Computed values

When In2ScAlO6 (P4/mmm) (on the lattice of La2ScAlO6) is calculated with PBEsol, the ⟨d_NN⟩ is 2.050 Å and the average distance from the In site to its 12 nearest neighbors is 2.759 Å.
When TiCo2MnF10 (P2_1/c) is calculated with PBE+U, the atomic volume is 14.2 Å3/atom.
When In (I41/amd) is calculated with SCAN, the calculated E_gap is 0.00 eV. Experiment gives In (phase not stated) a band gap of 0 eV (a metal, no gap).
We ran TPSS on BaSrZrTiO6 (Pmm2) (remark: doubtful) and found that its directionally averaged hole effective mass (harmonic mean) is 1.270 m₀.
When TaWS2Se2 (P3m1) is calculated with LDA, the DOS within ~0.4 eV of E_F is 0.341 states/eV per atom.
When Hf2GeSiO8 (Cmmm) is calculated with MACE-MPA-0 (machine-learned potential), the atomic volume is 10.7 Å3/atom.
When Sn2ZrHfO8 (Cmm2) is calculated with PBE, the ΔH_f is -2.50 eV/atom.
When Hg3In2S6 (P3m1) is calculated with LDA, the atomic volume is 23.8 Å3/atom.
We ran LDA on Si3C2Ge (I-4m2) and found that its atomic volume is 13.0 Å3/atom.
We ran BLYP on Ru3Rh (Pmm2) and found that its DOS within ~0.2 eV of E_F is 1.035 states/eV per atom and its average band velocity magnitude at E_F is 4.539 10⁵ m/s.
When YInN2 (P4/nmm) (-1.6% uniaxial strain along [110]) is calculated with PBE, the a is 3.421 Å, the c-axis length is 9.470 Å, the volumetric mass density is 6.947 g/cc, the ⟨d_NN⟩ is 2.320 Å, the minimum first-shell distance around In is 2.259 Å and the maximum first-shell In–neighbour separation r_max is 2.442 Å.
We ran TPSS on Au2Lu (I4/mmm) and found that its DOS within ~0.2 eV of E_F is 0.326 states/eV per atom.
We ran PBEsol+D3(BJ) on Sn4S3Se5 (Cm) (remark: doubtful: it includes the strain energy of another functional's geometry) and found that its ΔH_f is -0.45 eV/atom.
We ran PBEsol on InGaZnO4 (R3m) (+1.2% biaxial strain in the (0001) plane) and found that its ε_zz (z normal to the (0001) plane) is -1.174 %.
We ran MACE-MPA-0 (machine-learned potential) on Sr2HfRuO6 (C2/m) (+1% biaxial strain in the (100) plane) and found that its energy difference ΔE with respect to the unstrained lattice is 2.543 meV atom⁻¹ and its half-trace of the in-plane stress tensor (compression negative) is 3.035 GPa.
When Sr2TiFeO6 (P4/mmm) (on the lattice of Sr2RuFeO6) is calculated with rVV10, the DOS within ~0.2 eV of E_F is 0.210 states/eV per atom, the spin polarisation in the vicinity of the Fermi level is -55.37 % and the highest spin moment of any atom is 2.713 μ_B.
We ran PET-MAD-S 1.6 (machine-learned potential) on AlCuAu2 (I-4m2) and found that its incompressibility is 138 GPa.
When rhombohedral BaTiO3 (R3m) (-1.6% biaxial strain in the (0001) plane) is calculated with PET-MAD-S 1.6 (machine-learned potential), the atomic volume is 12.7 Å3/atom. In experiments on unstrained BaTiO3 (R3m), the volume is 12.84 Å³/atom (diffraction).
When Al3Pt3BC (Amm2) (in the Pt3Ga3BC lattice) is calculated with PBE, the DOS within ~0.2 eV of E_F is 0.384 states/eV per atom.
When rock-salt strontium monoxide is calculated with PBEsol+D3, the calculated smallest valence-to-conduction band gap at the same k-point is 3.293 eV. Experimentally, it has a smallest direct gap of 5.79 eV (NaCl type, single crystal, 2 K, direct gap at X point).
When Cd2SSe (Cm) (Cm configuration, 50% heteroatomic pairs) is calculated with Stillinger-Weber (force field), the energy per atom referenced to the Cm-ordered phase with 44% unlike pairs is -0.735 meV atom⁻¹.
We ran r2SCAN on FeSb2 (I4/mcm) (+1% uniaxial strain along [001]) and found that its total magnetic moment per atom is 0.00 μB per atom.
We ran AM05 on MoCuBa2Se6 (I4/m) (remark: doubtful: it includes the strain energy of another functional's geometry) and found that its ΔH_f is -0.91 eV/atom.
When In2AlGa3N6 (P31m) (uniaxial strain ∥ [1-100]: -3%) is calculated with mBJ, the directionally averaged hole effective mass (harmonic mean) is 0.593 m₀.
When TiNbN2 (R3m) is calculated with PET-OMAD-S (machine-learned potential), the C44 is 45.48 GPa, the VRH Poisson's ratio is 0.399, the v_L (polycrystal) is 7.024 km/s, the transverse elastic wave velocity in the polycrystal is 2.876 km/s and the Debye temperature (elastic) is 418.5 K.
We ran Stillinger-Weber (force field) on wurtzite zinc monosulfide (P6_3mc) ((0001)-plane biaxial strain: -2%) (remark: without LO-TO splitting) and found that its highest optical phonon frequency at Γ is 483 cm^-1. Experimentally, unstrained ZnS (F-43m) has a highest zone-centre phonon of 277 cm⁻¹ (Raman scattering at room temperature).
We ran vdW-DF-cx on BaS (P63/mmc) (started as wurtzite) and found that its atomic volume is 39.1 Å3/atom. Experimentally, BaS (Fm-3m) has a volume of 32.58 Å³/atom (diffraction).
When Fe3Pd2 (I4/mmm) is calculated with PBE, the atomic volume is 13.4 Å3/atom.
When W3ReS4Se4 (P3m1) is calculated with rev-vdW-DF2, the atomic volume is 19.3 Å3/atom.
We ran PBE on NiNbP (Pnma) and found that its atomic volume is 13.1 Å3/atom.
We ran PBEsol on Ni6PdFe (P4/mmm) ((001)-plane biaxial strain: +4.5%) and found that its calculated E_gap is 0.00 eV.
We ran PBEsol on BiAuSSe (R3m) (at 3 GPa) (remark: doubtful) and found that its directionally averaged hole effective mass (harmonic mean) is 0.529 m₀.